Simulation summary

tetragonal SnAlCuSe₄ in I4̄ was studied in r2SCAN+rVV10, where its cell volume per atom equals 24.6 Å^3/atom.

cubic RuNi₁₆Mn₁₅ in Fm3̄m was studied in r2SCAN, where its cell volume per atom equals 12.4 Å^3/atom.

tetragonal Zr₈GeSi₇O₃₂ in I4̄ was studied in PBE0, where its cell volume per atom equals 9.8 Å^3/atom.

Experiment gives CuZn2GaS4 (I-42m) a volume of 19.03 Å³/atom (299 K, diffraction). CuZn2GaS4 in Cm was studied in HSE06, where its cell volume per atom equals 19.5 Å^3/atom.